Simulation summary

We ran MS2 on cerium tritelluride [Cmcm] and found that its lattice constant a is 4.350 Å, its lattice parameter b is 26.206 Å and its c lattice constant is 4.375 Å. As measured, CeTe3 (Cmcm) has b = 26.02 Å (single crystal, X-ray diffraction, on the paper's own axes).

We ran HSE06+D3 on A15 vanadium-gallium [Pm-3n] and found that its lattice constant a is 4.780 Å. In the lab, it shows a = 4.816 Å (A15).

When carobbiite (potassium fluoride) is calculated with PBE+D3, the lattice constant a is 5.346 Å. As measured, KF (Fm-3m) has a = 5.34 Å (298 K, x-ray diffraction).

We ran PBE+D3 on GdAlO3 perovskite [Pnma] and found that its lattice constant a is 5.321 Å, its lattice parameter b is 7.453 Å and its c lattice constant is 5.248 Å. When it is measured, a = 5.305, b = 7.449, c = 5.254 Å (295 K, diffraction, on the paper's own axes).